Computed values

compound	symmetry	system	method	remark	result	measured
La2NSe	R-3m	(10-17) surface	r2SCAN	-	E_surf 0.79 J/m2	-
threefold oxygen vacancy next to both dopants in (Sn, Sr) co-doped HfO2 at Δμ(O) = −3.9 eV	-	-	our DFT code (r2SCAN, Freysoldt)	-	thermal trap depth of the first electron 1.58 eV; first-electron relaxation energy 1.57 eV; U (correlation energy) -0.442 eV; E_B 2.80 eV	-
SrNdThAl6	P6mm	-	r2SCAN	4f moments left out	net magnetization 0.00 Bohr magnetons per atom	-
(102) Mg2PdAg surface	P4/mmm	-	r2SCAN+rVV10	-	WF 4.13 eV	-
Cu/Re/Ru(0001) at 0 °C	-	-	our DFT code (PBE)	-	d-band centre position E_d -2.65 eV; lowest energy of exchange with the subsurface layer 1.90 eV; stretching frequency ν(M–CO) at the on-top site 419 cm^-1; fractional coverage of CO 0.63 ML	-
(001) ThOsIrSiP surface	P4/nmm	-	PET-MAD	-	ΔE_ads of undissociated N2 (relaxed and computed with an ML potential) -2.01 eV	-
high-k/metal gate stack of TiC over 1.8 nm HfO2 over 0.7 nm SiO2 with 3 C incorporated in the oxygen plane	-	-	PBEsol	-	interfacial work of separation 8.90 J/m2	-
β-V2O5	P21/m	-	r2SCAN+rVV10	-	ρ_calc 3.87 g/cm3; signed distance to the hull of all other phases (positive above) 10 meV atom⁻¹; cohesive energy per atom 5.94 eV per atom	V2O5 (Pmmn): density 3.35 g/cm³ (298 K); V2O5 (orthorhombic, Pmmn): cohesive energy 3802 kJ/mol (atomization energy at 0 K)
CuScO2, doped with 10^17.41 cm⁻³ Mg, grown at 490 °C with anion share 0.42 and copper share 0 and 10^0 bar of hydrogen, annealed at 490 °C	-	-	HSE06 with PBEsol spin-orbit and vibrational shifts	hydrogen from H2 or its compound with the anion, whichever gives it the lower chemical potential	E_A − E_V 0.256 eV	-
AcCuSe2	P21/c	interstitial H	r2SCAN, against HSE06's band edges	-	E_C − E_D 1.33 eV; acceptor level of interstitial hydrogen above the valence-band maximum 0.70 eV; depth of the deepest CTL from the closest band edge 0.70 eV	-
ZnZrF6	R-3	-	BEEF-vdW	-	formation energy from the elements -3.32 eV per atom	-
PtSiS	P213	-	r2SCAN	-	shear modulus G 92 GPa; elastic modulus (E) 232 GPa	-
Lu2Te3 (lutetium sesquitelluride)	Cmc21	-	r2SCAN+rVV10	-	net magnetization 0.00 Bohr magnetons per atom	-
ZnTe:Cu ([Cu] = 10^17.25 cm⁻³, growth temperature 800 °C, anion share 0.85)	-	-	our DFT code (r2SCAN)	-	log10 hole carrier concentration (cm-3) 18.71; solid solubility as log10(atoms/cm³) 20.51; solute supersaturation Δμ -1.12 eV	-
chalcopyrite copper aluminium disulphide	I-42d	-	r2SCAN	-	net magnetization 0.00 Bohr magnetons per atom	-
TaO(AsO4)	P4/n	(001) surface	r2SCAN+rVV10	-	ionization energy 9.32 eV	-
nitrogen-doped SnS containing 10 mol% SnSe, with a dopant concentration of 10^18.55 cm⁻³, after growth in 10^−1.5 bar of hydrogen at 400 °C and anion share 1 followed by annealing at 400 °C	-	-	our DFT code (r2SCAN)	hydrogen from H2 or its compound with the anion, whichever gives it the lower chemical potential; in holes, at the solubility limit	log10 of the doping limit in cm⁻³ 19.78	-
RbSbF6	R-3	-	r2SCAN+rVV10	-	electron effective mass 0.84 m_0	-
Ge with 10% Si, doped with 10^20.1 cm⁻³ Ga, grown at 800 °C	-	-	VASP (PBEsol)	-	log10 hole carrier concentration (cm-3) 20.10; solid solubility as log10(atoms/cm³) 20.87; solute supersaturation Δμ -0.538 eV	-
(11-20) BaNiP surface	P63/mmc	nonmagnetic calculation	PBE	-	E_surf 0.73 J/m2	-
Pb4Sn2Ta2O13	Imm2	-	r2SCAN+rVV10	-	net magnetization 0.00 Bohr magnetons per atom	-
CsPaO3	Pm-3m	-	r2SCAN	-	bulk modulus B 142 GPa	-
(103) AcInSi surface	Imma	-	r2SCAN	-	E_surf 0.76 J/m2	-
Sr3Be4N4Te	I4/mcm	-	r2SCAN	-	ρ_calc 4.41 g/cm3; signed distance to the hull of all other phases (positive above) 28 meV atom⁻¹; cohesive energy per atom 4.83 eV per atom	-
D022 TaAl3	I4/mmm	(112) surface	r2SCAN+rVV10	-	WF 4.43 eV	TaAl3 (phase not stated): work function 3 eV (1500 K, approximate)
NaAu2TaS4	I-42m	-	r2SCAN+rVV10	-	theoretical E_g (direct) 2.16 eV	-
La2NCl3	Ibam	-	r2SCAN	-	formation energy from the elements -2.55 eV per atom	-
Si: silicon with 1 B and 1 Sb added, and 4 Si removed, structure 533a60	-	-	our DFT code (PBEsol)	-	E − E_start -1.36 eV	-
paralaurionite (lead chloride hydroxide)	-	(001) surface	r2SCAN+rVV10	-	ionization energy 6.13 eV	-
BaTh2Si6	P6/mmm	(10-12) surface	r2SCAN+rVV10	-	WF 3.68 eV	-
RbLaS2	R-3m	-	r2SCAN+rVV10	-	theoretical energy band gap 2.92 eV	RbLaS2 (R-3m): band gap 3.84 eV (doped, band edge in photoluminescence excitation)
ThSn	Fm-3m	-	PBE	-	ρ_calc 8.84 g/cm3; signed distance to the hull of all other phases (positive above) 84 meV atom⁻¹; cohesive energy per atom 5.22 eV per atom; DOS(E_F) 0.37 per eV per atom	-